First-principles data

| crystal | symmetry | system | theory | remark | result | experiment |
|---|---|---|---|---|---|---|
| Zr2TaC2 | C2/c | on the lattice of Ti2TaC2 | r²SCAN+SOC | - | density of electronic states g(E) within roughly 0.2 eV on either side of the Fermi level 0.386 states/eV per atom | - |
| TiRuGe (titanium ruthenium germanide) | P-62m | - | LDA | doubtful: it includes the strain energy of another functional's geometry | enthalpy of formation -0.66 eV/atom | - |
| TaNbGe (tantalum niobium germanide) | Fmmm | +2% [001] uniaxial strain, lateral dimensions fixed | SevenNet-0 (machine-learned potential) | - | energy relative to the unstrained structure 4.499 meV atom⁻¹; uniaxial tensile stress (negative in compression) 4.087 GPa | - |
| SrMg2Ag3 intermetallic | P6/mmm | - | r²SCAN+SOC | - | density of electronic states g(E) within roughly 0.4 eV on either side of the Fermi level 0.433 states/eV per atom | - |
| YTiSe (yttrium titanium selenide) | P4/nmm | - | GGA-PBEsol | - | K0 84 GPa | - |
| ReS3SeV | P3m1 | - | LDA | - | density of electronic states g(E) within roughly 0.2 eV on either side of the Fermi level 0.842 states/eV per atom | - |
| BaNiGa intermetallic | P-6m2 | - | GGA-PBEsol | - | density of electronic states g(E) within roughly 0.2 eV on either side of the Fermi level 0.931 states/eV per atom; average vF 3.587 10⁵ m/s; ħω_p (directional average) 4.253 eV; free-carrier plasma energy in the ab plane 4.581 eV; Drude ħω_p (c-axis component) 3.506 eV; orientation-averaged ρλ product 13.68 10⁻¹⁶ Ω m² | - |
| Se2Si | Ibam | at 2 gigapascals | HSE06+D3 | - | distance from selenium to the furthest atom in its first coordination sphere 2.265 Å; ΔV/V -14.25 % | - |
| cubic perovskite Cl3CsMg | - | - | r²SCAN | doubtful | harmonic average of the effective mass of holes over crystal directions 1.329 m0 | - |
| TiCuAl2 intermetallic | P4/mmm | in the unit cell of ScCuAl2 | r²SCAN | - | density of electronic states g(E) within roughly 0.2 eV on either side of the Fermi level 0.512 states/eV per atom; average vF 4.418 10⁵ m/s | - |
| MgHg2Zn2Te5 (magnesium mercury zinc telluride) | Imm2 | - | HSE | - | unit-cell edge length a 4.496 Å; b-axis lattice constant 4.503 Å; unit-cell parameter c 32.02 Å; calculated density 6.117 g/cm3; average nearest-neighbor distance 2.747 Å | - |
| HfSTe | P-3m1 | - | LDA | - | density of electronic states g(E) within roughly 0.2 eV on either side of the Fermi level 0.295 states/eV per atom | - |
| InGaN2 | I-42d | - | evGW0@r²SCAN | - | calculated minimum direct band gap 1.207 eV | In0.5Ga0.5N (alloy, wurtzite, P63mc): band gap = 1.75 eV (film, 295 K, optical absorption) |
| C5Si2TiW2 | R3m | - | r²SCAN+rVV10 | - | density of electronic states g(E) within roughly 0.2 eV on either side of the Fermi level 0.334 states/eV per atom | - |
| Sr2SeF2 | I4/mmm | - | PET-MAD-S 1.6 (machine-learned potential) | without LO-TO splitting | highest optical phonon frequency at Γ 324 cm^-1 | - |
| Sc4In2N (scandium indium nitride) | I4/mmm | - | MACE-MPA-0 (machine-learned potential) | - | mean atomic volume 20.8 Å^3/atom | - |
| Nb3Ru6Mn2Fe | Immm | - | PET-OMat-S (machine-learned potential) | - | mean atomic volume 14.9 Å^3/atom | - |
| Cu2CdZrS2Se2 | Fmm2 | - | HISS | - | calculated minimum direct band gap 2.446 eV | - |
| Sc4Pt3 | R-3m | - | r²SCAN+SOC | - | enthalpy of formation -1.21 eV/atom | - |
| K2NiF4-type Ba2O4Sn | - | strained +4.5% in shear between [001] and [100] | optB88-vdW | - | frequency of the lowest Γ-point optical mode (negative values denote imaginary frequencies) 88.85 cm^-1 | - |
| HfSn2Te6 (hafnium tin telluride) | P-3m1 | under biaxial strain of +2% in the (0001) plane | r²SCAN+D3(BJ) | - | frequency of the lowest Γ-point optical mode (negative values denote imaginary frequencies) 14.73 cm^-1 | - |
| ferroelectric LiNbO3 | - | under biaxial strain of +0.5% in the (11-20) plane | N12 | - | energy relative to the unstrained structure 0.138 meV atom⁻¹; mean in-plane stress (negative in compression) 1.234 GPa | - |
| Ga4SSe5 | Cm | - | PET-MAD-S 1.6 (machine-learned potential) | - | transverse sound velocity vt of the polycrystalline aggregate 1.873 km s⁻¹; Debye temperature from elastic wave velocities 205.4 K | - |
| MgCd2Se3 (magnesium cadmium selenide) | Cmc2_1 | +2% (001) biaxial strain, out-of-plane dimension fixed | GGA-PBEsol | - | energy relative to the unstrained structure 7.420 meV atom⁻¹; mean in-plane stress (negative in compression) 2.081 GPa | - |